Computed values

Q: What does DFT (r2SCAN) give for PbSn4GeS6 (No. 12)?
A: The ρ_calc is 5.313 g cm⁻³, the mean nearest-neighbour distance is 2.683 angstrom, the lattice parameter a is 21.10 angstrom, the length of lattice vector b is 4.073 angstrom, the unit-cell edge length c is 7.333 angstrom and the conventional unit cell angle β is 110.0 degrees.

Q: What does DFT (PBE) give for MoMnN2 (No. 187) (remark: not the ground state)?
A: The volume is 10 A^3/atom.

Task: estimate the DFT (PBEsol) result for BaSiO3 (No. 38).
Answer: Debye temperature Θ_D from the average sound velocity 448.2 K

Q: What does PBE+D3(BJ) give for ReMo2NbS8 (No. 156)?
A: The ρ_calc is 5.768 g cm⁻³, the mean nearest-neighbour distance is 2.412 angstrom, the lattice parameter a is 3.197 angstrom, the unit-cell edge length c is 23.67 angstrom and the mean bond length between the Nb site and its 6 nearest neighbours is 2.443 angstrom.

Task: estimate the DFT (PBE) result for Ti7ZrSi8 (No. 47) (+2% uniaxial strain parallel to [100]).
Answer: average DOS within approximately ±0.4 eV of the Fermi level 0.587 states/eV per atom

Task: estimate the DFT (r2SCAN) result for MoSiC2 (No. 156) (+0.75% equibiaxial strain in (0001)).
Answer: volume 12 A^3/atom

Task: estimate the DFT (PBE) result for CsMn2B2 (I4/mmm).
Answer: volume 20 A^3/atom

Q: What does hybrid DFT (HSE06) give for GaCuSTe (No. 160) (+2% uniaxial strain parallel to [0001]) (remark: doubtful: the step to a band edge, which was taken from another method's bands, may not hold here)?
A: The calculated direct gap E_g,dir is 1.467 eV.

Task: estimate the PW91 result for Hg5CdTe6 (No. 5) (remark: doubtful: it includes the strain energy of another functional's geometry).
Answer: heat of formation -0.1 eV/atom

Q: What does PET-MAD-S 1.6 (machine-learned potential) give for Ta2O5 (No. 65) ((010) plane strained biaxially by +2.4%, remaining dimensions unchanged)?
A: The E_strain is 26.51 meV per atom and the average in-plane normal stress (+ tensile, − compressive) is 12.05 GPa.

Q: What does DFT (PBE) give for Co7AgO8 (No. 166) (-1.5% uniaxial strain parallel to [0001])?
A: The total magnetic moment per atom is 0.0 μB/atom.

Experimentally, Co (cubic close-packed (fcc), nanocrystalline, Fm-3m) has an ordered moment of 1.8 μB (film, 21.6 nm, for Co, 300 K, SQUID magnetometry).
Task: estimate the DFT (r2SCAN) result for face-centered cubic Co (+1.5% uniaxial strain parallel to [111]).
Answer: average DOS within approximately ±0.2 eV of the Fermi level 0.653 states/eV per atom, Fermi velocity averaged over the Fermi surface 5.469 10⁵ m/s, spin polarization around the Fermi energy -59.43 % and largest single-site spin moment (m_max) 1.964 Bohr magnetons

Task: estimate the DFT (PBE) result for ZnHgSTe (R3m) (on the lattice of CdHgSTe).
Answer: frequency of the lowest Γ-point optical mode (negative values denote imaginary frequencies) 29.01 cm^-1

Q: What does DFT-LDA give for PbSiGe2 (No. 156)?
A: The heat of formation is 0.2 eV/atom.

Task: estimate the DFT (r2SCAN) result for an atomically thin sheet of TiZrSe2Te2 (biaxial in-plane strain ε = +1.5%).
Answer: frequency of the lowest Γ-point optical mode (negative values denote imaginary frequencies) -67.22 cm^-1

Q: What does PBE0 give for SnSSe (No. 9) (-0.8% uniaxial strain parallel to [010])?
A: The calculated direct gap E_g,dir is 3.186 eV.

Q: What does PET-OMat-S (machine-learned potential) give for Au6BSi2 (P-62m)?
A: The heat of formation is 0.2 eV/atom.

Q: What does DFT-LDA give for Sn2Ba3As4 (No. 14) (+3.6% strain along the [001] axis, no transverse cell relaxation) (remark: doubtful: the k-points may have missed a band edge, or a crossing of bands)?
A: The m_e* is 0.60 m0.

Task: estimate the PET-MAD-S 1.6 (machine-learned potential) result for Al8P3As5 (No. 8) (Cm ordered phase, 46% dissimilar pairs).
Answer: heat of formation -0.7 eV/atom

Q: What does r2SCAN+rVV10 give for Ta5Cr5N12 (P321)?
A: The total magnetic moment per atom is 0.3 μB/atom.

Q: What does DFT (PBE) give for PbZrBa2O6 (No. 123) (-3% equibiaxial strain in (001))?
A: The out-of-plane strain normal to (001) is 1.908 %.

Task: estimate the DFT (PBE) result for Pt5CoGeSi5 (No. 6).
Answer: ρ_calc 11.94 g cm⁻³, mean nearest-neighbour distance 2.426 angstrom, lattice parameter a 6.036 angstrom, length of lattice vector b 3.407 angstrom, unit-cell edge length c 8.445 angstrom and conventional unit cell angle β 92.05 degrees

Task: estimate the DFT (PBE) result for Ge3SSe2 (No. 164).
Answer: heat of formation -0.2 eV/atom

Q: What does PET-OMat-S (machine-learned potential) give for AlFeLa2O6 (No. 123)?
A: The bulk modulus B_0 is 128 GPa.